Computed values

Compound & Space group & Case & Functional & Remark & Result & experiment \\
\hline
Pb7HgSe7Te & No. 156 & - & TM & - & density of states within about 0.4 eV of the Fermi level 0.094 states/eV per atom & - \\
Hf3GeN2 & No. 194 & - & WC & - & density of states within about 0.4 eV of the Fermi level 0.304 states/eV per atom & - \\
CoIrPt4Al8 & C2/m & -1.6% biaxial strain in the (010) plane & DFT-PBEsol & - & density of states within about 0.4 eV of the Fermi level 0.195 states/eV per atom; energy relative to the unstrained cell 7.991 meV/atom; mean in-plane stress, positive in tension -5.577 GPa & - \\
Ti2Re2S3Te5 & No. 156 & - & DFT-HSE06 & - & density of states within about 0.4 eV of the Fermi level 0.311 states/eV per atom; spin polarisation near the Fermi level 35.74 % & - \\
carbon dioxide & No. 225 & - & GAM & - & density of states within about 0.4 eV of the Fermi level 0.672 states/eV per atom & - \\
V2SnO6 & No. 162 & spins ferromagnetic & WC & - & density of states within about 0.4 eV of the Fermi level 0.463 states/eV per atom; spin polarisation near the Fermi level 78.16 %; largest spin moment on one atom 0.717 μB & - \\
UCu2Si2 & No. 139 & - & HISS & - & density of states within about 0.4 eV of the Fermi level 0.205 states/eV per atom; spin polarisation near the Fermi level 7.17 %; largest spin moment on one atom 2.515 μB & ordered moment = 2 μB (for U, neutron powder diffraction) \\
PdSn3P4 & No. 25 & - & DFT-HSE06 & - & density of states within about 0.4 eV of the Fermi level 0.200 states/eV per atom & - \\
Cu3AuIn5Sn3 & No. 8 & - & BEEF-vdW & - & density of states within about 0.4 eV of the Fermi level 0.346 states/eV per atom & - \\
Ba2Cr4As4N & No. 47 & spins ferromagnetic & SCAN+rVV10 & - & density of states within about 0.4 eV of the Fermi level 0.422 states/eV per atom; spin polarisation near the Fermi level 43.44 %; largest spin moment on one atom 3.719 μB & - \\
TaNb3S8 & Imm2 & at 3 GPa & GFN1-xTB (tight binding) & - & density of states within about 0.4 eV of the Fermi level 0.902 states/eV per atom & - \\
Pd5Cu3 & No. 193 & - & v2-sregTM & - & density of states within about 0.4 eV of the Fermi level 1.125 states/eV per atom & - \\
Ti6C2O & No. 136 & - & DFT-PBEsol & - & density of states within about 0.4 eV of the Fermi level 0.574 states/eV per atom; shear modulus (Hill average) 120.1 GPa; Young's modulus (Hill average) 299.7 GPa; elastic constant C11 316.8 GPa; elastic constant C12 164.5 GPa; elastic constant C13 105.2 GPa & - \\
Sn4Mg2S3Se3 & C2/m & at 6 GPa & DFT-PBEsol & - & density of states within about 0.4 eV of the Fermi level 0.082 states/eV per atom & - \\
La4GeP2Se & No. 10 & - & DFT-PBEsol & - & density of states within about 0.4 eV of the Fermi level 0.347 states/eV per atom & - \\
U2Cu4Sb5 & No. 139 & - & r2SCAN+SOC & - & density of states within about 0.4 eV of the Fermi level 0.605 states/eV per atom; largest spin moment on one atom 2.226 μB; largest orbital moment on one atom, in size 1.809 μB & - \\
Sc8C2N2Se3S & No. 12 & - & DFT-r2SCAN & - & density of states within about 0.4 eV of the Fermi level 0.276 states/eV per atom & - \\
Cs2KVBr6 & No. 225 & spins ferromagnetic & MS2 & doubtful: the average over energy may be far from the value at the Fermi level itself, and can even change the other way & density of states within about 0.4 eV of the Fermi level 0.415 states/eV per atom & - \\
MgFePdPt & No. 51 & Pmma order with 75% unlike pairs & DFT-r2SCAN & - & density of states within about 0.4 eV of the Fermi level 0.529 states/eV per atom; spin polarisation near the Fermi level -57.86 %; largest spin moment on one atom 3.371 μB; energy relative to the Pmmm order -3.895 meV/atom & - \\
Sn5Ge10Pb & No. 156 & +2% biaxial strain in the (0001) plane & rMS-RPBEl & - & density of states within about 0.4 eV of the Fermi level 0.118 states/eV per atom & - \\
Fe5Co5PtNi & No. 44 & - & DFT-PBEsol & - & density of states within about 0.4 eV of the Fermi level 0.868 states/eV per atom; spin polarisation near the Fermi level -58.86 %; largest spin moment on one atom 2.879 μB & - \\
Cs2KRuC6N6 & No. 225 & - & DFT-PBEsol & - & density of states within about 0.4 eV of the Fermi level 0.360 states/eV per atom; spin polarisation near the Fermi level -44.50 %; largest spin moment on one atom 0.650 μB & - \\
Ag5BiO5 & No. 12 & +1.6% biaxial strain in the (001) plane & BLYP & - & density of states within about 0.4 eV of the Fermi level 0.393 states/eV per atom & - \\
Ru2Ir9Co & No. 123 & +0.5% biaxial strain in the (100) plane & optPBE-vdW & - & density of states within about 0.4 eV of the Fermi level 1.013 states/eV per atom; spin polarisation near the Fermi level -0.70 % & - \\
La4Bi3Te & Pmmm & - & MS-PBEl & - & density of states within about 0.4 eV of the Fermi level 0.346 states/eV per atom & - \\
Zr3GeP & P-1 & - & rev-vdW-DF2 & - & density of states within about 0.4 eV of the Fermi level 0.580 states/eV per atom & - \\
CaTiIrAl & No. 111 & - & optB88-vdW & doubtful & density of states within about 0.4 eV of the Fermi level 0.432 states/eV per atom & - \\
V11Cu & No. 71 & - & N12 & doubtful: the average over energy may be far from the value at the Fermi level itself, and can even change the other way & density of states within about 0.4 eV of the Fermi level 1.343 states/eV per atom & - \\
Ag2AuCu5 & No. 74 & - & GAM & - & density of states within about 0.4 eV of the Fermi level 0.262 states/eV per atom & - \\
Sc6GeTe4S & No. 12 & - & r2SCAN+rVV10 & - & density of states within about 0.4 eV of the Fermi level 0.536 states/eV per atom & - \\
Sc3Hf2TaCo6 & No. 65 & - & DFT-r2SCAN & - & density of states within about 0.4 eV of the Fermi level 0.405 states/eV per atom; spin polarisation near the Fermi level 63.95 %; shear modulus (Hill average) 80.08 GPa; Young's modulus (Hill average) 200.7 GPa; largest spin moment on one atom 1.271 μB; Poisson's ratio (Hill average) 0.253 & - \\
Cd7S5Se2 & No. 12 & - & DFT (LDA) & - & density of states within about 0.4 eV of the Fermi level 0.241 states/eV per atom & - \\